PET-OMat-S (machine-learned potential) gives Hf3ZrO8 (space group Cmmm) a volume of 10.9 Å³/atom.
MACE-MPA-0 (machine-learned potential) gives Ge2HfSnO6 (space group I4/m) a volume of 13.0 Å³/atom.
Measurements on AgGaS2 (I-42d) find a volume of 21.30 Å³/atom (diffraction). BLYP gives chalcopyrite silver gallium disulfide a volume of 23.6 Å³/atom.
DFT-LDA predicts that MnFeGe2 (space group P6/mmm) (-0.5% biaxial strain in the (0001) plane) has a volume of 13.5 Å³/atom.
SevenNet-0 (machine-learned potential) gives IrPdGe (space group P4/nmm) a volume of 15.7 Å³/atom.
DFT (PBE) predicts that Ti2Cr2Ni4Si7 (space group I4/mmm) has a volume of 12.4 Å³/atom.
Experimentally, unstrained LaNbO4 (C2/c) has a volume of 13.95 Å³/atom (diffraction). MACE-MPA-0 (machine-learned potential) predicts that LaNbO4 (space group I41/a) (+1.5% biaxial strain in the (001) plane) has a volume of 14.8 Å³/atom.
MACE-MPA-0 (machine-learned potential) predicts that SnSi2O6 (space group C222) has a volume of 16.5 Å³/atom.
PET-OMat-S (machine-learned potential) gives Li7TaO6 (space group R3) a volume of 9.4 Å³/atom.
r2SCAN meta-GGA predicts that Pb2ZrTiO6 (space group Pmm2) (+0.5% biaxial strain in the (001) plane) has a volume of 13.9 Å³/atom.
MACE-MPA-0 (machine-learned potential) gives ZrSi4GeN8 (space group I-4) (+0.8% biaxial strain in the (001) plane) a volume of 11.1 Å³/atom.
DFT (PBEsol) predicts that Sc2O2Te (space group I4/mmm) has a volume of 15.8 Å³/atom.
DFT (PBE) gives HfSi4C5 (space group I-4m2) a volume of 11.5 Å³/atom.
DFT (PBEsol) predicts that LaB2 (space group P6/mmm) (-1.5% (11-20) biaxial strain) has a volume of 13.1 Å³/atom.
GFN1-xTB (tight binding) gives Al2GaAs3 (space group I-4m2) a volume of 22.4 Å³/atom.
rev-vdW-DF2 predicts that HfZrCN (space group P2/m) has a volume of 12.3 Å³/atom.